Computed values

Calculations on orthorhombic CuHSe (Ama2) with r²SCAN yield a hole effective mass (harmonic mean over directions) of 0.267 m_0 and a median energy of optical transitions of 4.417 eV.
With HSE, we obtain for CaOsPtSi2 (I-4m2) a N(E) within ~0.2 eV of EF of 0.228 states/eV per atom.
With r²SCAN, we obtain for Sr4PBr5 (C2/m) a vt (polycrystal) of 1.769 km/s and a Debye temperature from elastic wave velocities of 177.2 K.
Calculations on trigonal Mg6S2SeTe3 (P3m1) with HSE yield a calculated bandgap energy of 2.43 eV.
With MS0, we obtain for W5Ag3 (Cmm2) a N(E) within ~0.2 eV of EF of 0.570 states/eV per atom.
Calculations on rhombohedral TlBiF6 (R-3) with GGA-PBEsol yield an electron effective mass m* of 1.56 m_0.
With r²SCAN+D4, we obtain for La2PAs (P4/mmm) a formation energy of -1.84 eV/atom.
Calculations on tetragonal NbCrN (P4/nmm) ((100) plane strained biaxially by +1.6%) with SOGGA yield a N(E) within ~0.2 eV of EF of 0.369 states/eV per atom, an elastic strain energy of 9.073 meV per atom and an average in-plane stress (σxx + σyy)/2 (tensile > 0) of 8.539 GPa.
With SevenNet-0 (machine-learned potential), we obtain for CoNi5 (P-62m) a bulk modulus K of 221 GPa.
With GGA-PBEsol, we obtain for tetragonal RuPt4Ni3 (I4/mmm) (remark: without LO-TO splitting) a highest-frequency Γ mode without LO–TO splitting of 244 1/cm.
With r²SCAN+D3(BJ), we obtain for triclinic C18H18Cl2N2O2 (P-1) ((010) plane strained biaxially by -3%) a mean atomic volume of 9.4 Å³/atom. In the lab, unstrained C18H18Cl2N2O2 (P-1) shows a volume of 10.47 Å³/atom (295 K, diffraction).
Calculations on orthorhombic NiPtCuAl3 (Pmm2) with BEEF-vdW yield a N(E) within ~0.2 eV of EF of 0.454 states/eV per atom.